First-principles data

1. Pd-Sn compound PdSn2 in No. 142: PET-OMat (a learned potential that was trained on PBE), at its own relaxed structure and not DFT's volume 22 Å³/atom [expt.: volume = 21.37 Å³/atom (diffraction)]
2. SbTeI in C2/m: r²SCAN-L volume 39 Å³/atom [expt.: volume = 34.63 Å³/atom (diffraction)]
3. AgTe in Pnma: AM05 volume 25 Å³/atom [expt.: volume = 25.74 Å³/atom (diffraction)]
4. RbTbSe2 in R-3m: RPBE volume 33 Å³/atom [expt.: volume = 30.37 Å³/atom (153 K, diffraction)]
5. half-Heusler HfPdSn: SCAN volume 21 Å³/atom [expt.: volume = 20.83 Å³/atom (diffraction)]
6. La2O2Te in I4/mmm: HSEsol volume 22 Å³/atom [expt.: volume = 22.26 Å³/atom (diffraction)]
7. antifluorite K2S: HSE06 volume 34 Å³/atom [expt.: volume = 33.65 Å³/atom (diffraction)]
8. ThOS in P4/nmm: rVV10 volume 18 Å³/atom [expt.: volume = 17.62 Å³/atom (100 K, diffraction)]
9. potassium molybdenum oxide (K2Mo3O10) in No. 15: r²SCAN+D3 volume 16 Å³/atom [expt.: volume = 16.02 Å³/atom (diffraction)]
10. YSi2 in P6/mmm: r²SCAN+D4 volume 19 Å³/atom [expt.: volume = 17.71 Å³/atom (diffraction)]
11. Pd(IO3)2 in No. 61: RPBE (remark: it relaxed far from the starting structure) volume 21 Å³/atom [expt.: volume = 14.76 Å³/atom (293 K, diffraction)]
12. delafossite CuGaO2 in No. 166: revTPSS volume 11 Å³/atom [expt.: volume = 11.32 Å³/atom (diffraction)]